{"formula": "ordered Mg0.5Zn0.5O", "sg": "R-3m, #166", "case": "(0001) in-plane biaxial strain of +1.5%", "measured": "Mg0.5Zn0.5O (alloy, P63mc): band gap 4.5 eV (film)", "xc": "WC", "calculated min. direct gap [eV]": 2.571}
{"formula": "InGa2P2As", "sg": "Imm2, #44", "xc": "HSE06@PBE", "calculated VBM–CBM gap [eV]": 1.16}
{"formula": "VCoSi", "sg": "F-43m", "xc": "DFT-PBEsol", "electron band mass [m_e]": 0.33}
{"formula": "Mo2Ti2Si3Ge", "sg": "Pm, #6", "xc": "DFT-PBEsol", "near-Fermi-level density of states (DOS, window half-width ≈ 0.2 eV) [states/eV per atom]": 0.484}
{"formula": "MnFePd3Ni3", "sg": "Pmm2", "case": "+2.4% uniaxial strain along [001], other dimensions held", "xc": "DFT-PBEsol", "near-Fermi-level density of states (DOS, window half-width ≈ 0.2 eV) [states/eV per atom]": 0.726, "electron spin polarization in an energy window around EF [%]": -40.42, "largest local magnetic moment (spin contribution) [μB]": 3.635, "strain energy Es [meV/atom]": 5.655, "tension-positive uniaxial stress [GPa]": 6.069}
{"formula": "ZnLa2P2Te", "sg": "P-6m2, #187", "xc": "PET-OMat-S (machine-learned potential)", "minimum optical phonon frequency ω_min at the Γ point (imaginary modes negative) [cm⁻¹]": 37.57}
{"formula": "Ge2V2Te5", "sg": "P-3m1, #164", "case": "P-3m1 configuration, 0% heteroatomic pairs", "xc": "HSEsol", "largest local magnetic moment (spin contribution) [μB]": 2.689}
{"formula": "iridium triantimonide", "sg": "Im-3, #204", "xc": "PBE0@PBE", "remark": "doubtful: the smearing may have much effect on the result", "calculated min. direct gap [eV]": 1.131}
{"formula": "CaPbSn2O6", "sg": "Pmm2, #25", "xc": "DFT-PBEsol", "remark": "doubtful", "hole effective mass (harmonic mean over directions) [m_e]": 1.944}
{"formula": "ScSn3Si4", "sg": "Pm-3m, #221", "case": "(001) in-plane biaxial strain of -1.5%", "xc": "DFT-PBEsol", "near-Fermi-level density of states (DOS, window half-width ≈ 0.2 eV) [states/eV per atom]": 0.581, "strain energy Es [meV/atom]": 5.773, "mean in-plane normal stress in the tension-positive convention [GPa]": -2.981}
{"formula": "In8Te2Se3S3", "sg": "Cm, #8", "xc": "PET-OMat-S+D3(BJ) (machine-learned potential)", "mean atomic volume [Å³/atom]": 29.8}
{"formula": "InGaPAs", "sg": "Pm, #6", "case": "(100) in-plane biaxial strain of -3%", "xc": "DFT-PBEsol", "mean atomic volume [Å³/atom]": 22.9}